Pd3Pt (Pm-3m), on the lattice of Fe3Pt
functional: SevenNet-l3i5 (machine-learned potential)
longitudinal speed of sound in a polycrystal: 5.936 km/s
transverse speed of sound in a polycrystal: 2.598 km/s
elastic Debye temperature: 370.8 K

B1 PbS, initially in the B1 phase
functional: MACE-MPA-0 (machine-learned potential)
longitudinal speed of sound in a polycrystal: 3.387 km/s
transverse speed of sound in a polycrystal: 1.861 km/s
elastic Debye temperature: 205.2 K
experiment: longitudinal speed of sound 3450 m/s (300 K, ultrasonic pulse-echo), transverse speed of sound 1910 m/s (NaCl type), Debye temperature 229 K (rock salt, 300 K)

Co (Im-3m)
functional: r²SCAN
remark: doubtful: the cell is unstable against strain in DFT
longitudinal speed of sound in a polycrystal: 6.142 km/s
transverse speed of sound in a polycrystal: 3.351 km/s
elastic Debye temperature: 501.1 K
experiment: Co (P63/mmc): longitudinal speed of sound 5.827 km/s (298 K), transverse speed of sound 3.04 km/s; Co (phase not stated): Debye temperature 385 K (100 to 300 K, calorimetric, chosen to fit specific heat at 100-300 K)

bcc V
functional: MACE-MPA-0 (machine-learned potential)
longitudinal speed of sound in a polycrystal: 5.758 km/s
transverse speed of sound in a polycrystal: 1.780 km/s
elastic Debye temperature: 255.3 K
experiment: longitudinal speed of sound 6.017 km/s (polycrystal, ultrasonic), transverse speed of sound 2.78 km/s (polycrystal, 293 K), Debye temperature 390 K (bcc, mean value)

pyrochlore Mn2Lu2O7
functional: SevenNet-l3i5 (machine-learned potential)
longitudinal speed of sound in a polycrystal: 6.381 km/s
transverse speed of sound in a polycrystal: 3.534 km/s
elastic Debye temperature: 526.8 K

CoFePb2O6 (No. 225)
functional: PET-OMat-S (machine-learned potential)
longitudinal speed of sound in a polycrystal: 4.663 km/s
transverse speed of sound in a polycrystal: 2.469 km/s
elastic Debye temperature: 361.8 K

zinc-blende GaBi (F-43m)
functional: SevenNet-0 (machine-learned potential)
longitudinal speed of sound in a polycrystal: 2.403 km/s
transverse speed of sound in a polycrystal: 1.088 km/s
elastic Debye temperature: 113.7 K

WS3 (No. 221)
functional: PET-MAD-S 1.6 (machine-learned potential)
longitudinal speed of sound in a polycrystal: 5.970 km/s
transverse speed of sound in a polycrystal: 2.660 km/s
elastic Debye temperature: 304.3 K

NbTaGe (No. 156)
functional: GGA-PBE
longitudinal speed of sound in a polycrystal: 4.394 km/s
transverse speed of sound in a polycrystal: 1.811 km/s
elastic Debye temperature: 231.3 K

Mn2CoFe (No. 225)
functional: PET-OMat-S (machine-learned potential)
longitudinal speed of sound in a polycrystal: 5.767 km/s
transverse speed of sound in a polycrystal: 3.410 km/s
elastic Debye temperature: 501.9 K

half-Heusler CuCdSb, at the lattice parameters of MgCuSb
functional: PET-OMat-S (machine-learned potential)
longitudinal speed of sound in a polycrystal: 4.165 km/s
transverse speed of sound in a polycrystal: 1.982 km/s
elastic Debye temperature: 243.8 K

PbBiCa6N2 (No. 225)
functional: PET-OMat-S (machine-learned potential)
longitudinal speed of sound in a polycrystal: 4.749 km/s
transverse speed of sound in a polycrystal: 2.940 km/s
elastic Debye temperature: 335.4 K

fcc Ti
functional: GFN1-xTB (tight binding)
longitudinal speed of sound in a polycrystal: 7.415 km/s
transverse speed of sound in a polycrystal: 3.808 km/s
elastic Debye temperature: 481.8 K
experiment: Ti (P63/mmc): longitudinal speed of sound 6260 m/s (293 K), transverse speed of sound 3.12 km/s; Ti (hcp, P63/mmc): Debye temperature 426 K (0 K, calorimetric)

cubic Laves phase Zn2Zr
functional: SevenNet-0 (machine-learned potential)
longitudinal speed of sound in a polycrystal: 4.554 km/s
transverse speed of sound in a polycrystal: 1.986 km/s
elastic Debye temperature: 259.8 K
experiment: Debye temperature 327 K (cubic Laves phase, MgCu2 type, polycrystal, calorimetric, at 0 K, zero field)

InIrK (No. 216)
functional: SevenNet-0 (machine-learned potential)
longitudinal speed of sound in a polycrystal: 3.129 km/s
transverse speed of sound in a polycrystal: 1.730 km/s
elastic Debye temperature: 192.6 K

L12 InLa3
functional: MACE-MPA-0 (machine-learned potential)
longitudinal speed of sound in a polycrystal: 3.136 km/s
transverse speed of sound in a polycrystal: 1.820 km/s
elastic Debye temperature: 188.0 K